Calculated properties

formula, symmetry, system, method, remark, result, observed
Rb2AuCl, R-3m, -, r²SCAN, -, electron effective mass 0.45 m_0, -
AsSeCl, P6_3mc, "isolated sheet, 1L", mTASK, doubtful, E_vac − E_CBM 4.71 eV, -
Ca2CdAs2, Cmc21, "(010) surface, 16.2 Å film", HSE06, -, theoretical band gap 1.19 eV, bulk Ca2CdAs2 (Cmc21): band gap = 1.0 eV (UV/vis absorption)
Ti (titanium), R-3m, "(11-20) facet, t_film = 7.2 Å", LDA, -, theoretical band gap 0.00 eV, "bulk Ti (P63/mmc): band gap = 0 eV (a metal, no gap)"
Mn2CoO6, C2/m, "isolated sheet, 1L", rVV10, not the ground state, work function φ 7.90 eV, -
AgAuS2, C2/m, "V_{Au}⁰ center, 36-atom supercell", r²SCAN, -, mean outward relaxation of the nearest neighbours around the defect 0.226 angstrom; maximum host-atom displacement Δr_max 0.619 angstrom, -
NbRh, P2_1/m, -, r²SCAN, -, cell length a 2.823 angstrom; lattice parameter b 4.606 angstrom; length of lattice vector c 4.905 angstrom; ρ 10.27 g cm⁻³; ⟨d_NN⟩ 2.612 angstrom; angle β between the conventional lattice vectors a and c 96.64 °, -
MnNi2Al3 (110) surface, P4/mmm, t_film = 7.9 Å, optPBE-vdW, -, work function φ 4.81 eV, -
Sc4PdCu2Ga, R-3m, -, PBEsol, -, incompressibility 101 GPa, -
Li5CuO4 (100) surface, C2/m, t_film = 8.9 Å, TM, -, E_vac − E_CBM 4.46 eV, -
PbSn2SSe2, I4/mmm, -, PBEsol, without LO-TO splitting, highest Γ-point phonon frequency 138 cm⁻¹, -
A15 Mo3Al, Pm-3n, "Ge_{Mo} center, 1 out of 24", PBEsol, -, DOS near E_F (about ±0.4 eV) 0.505 states/eV per atom, -
Ti4Rh5Cu, P4/mmm, "Au_{Cu} center, 1 out of 4", PBEsol, -, cell length a 3.122 angstrom; length of lattice vector c 14.60 angstrom; avg. dopant–NN distance (10 neighbors) 2.712 angstrom; ΔV_atom/V_atom 1.192 %, -
Cs2KCrBr6, Fm-3m, -, HSE12, -, theoretical band gap 3.38 eV, -
YNiO3, Pnma, "(100) surface, 5.5 Å film", r2SCAN+rVV10, -, E_vac − E_CBM 5.55 eV, -
LiVSe2 (11-20) surface, R3m, t_film = 16.8 Å, HSE06, -, E_vac − E_VBM 5.03 eV, -
SiTe (silicon monotelluride), R-3m, "Al_{Si} center, 1 out of 14", HSE06, -, DOS near E_F (about ±0.4 eV) 0.082 states/eV per atom, -
Hf6CoP2, P31m, -, BEEF-vdW, -, DOS near E_F (about ±0.4 eV) 0.717 states/eV per atom, -
La2Au4GaSi3, P-4m2, -, PBEsol, -, DOS near E_F (about ±0.4 eV) 0.355 states/eV per atom, -
Ti2VFe, P4/mmm, -, OFR2, -, DOS near E_F (about ±0.4 eV) 1.062 states/eV per atom, -
BiSbO3, P21, -, PBEsol, -, theoretical band gap 2.03 eV, -
CdHg2S3 (010) surface, Cc, t_film = 6.2 Å, HISS+SOC, -, E_vac − E_CBM 4.10 eV, -
Ti5Co4Al (110) surface, P4/mmm, t_film = 8.1 Å, r²SCAN, doubtful, net spin moment 0.19 Bohr magnetons per atom, -
SrZn2In, R3m, "neutral B interstitial, 32-atom cell, from the pure elements", r²SCAN, -, defect formation enthalpy ΔH_f 1.80 eV, -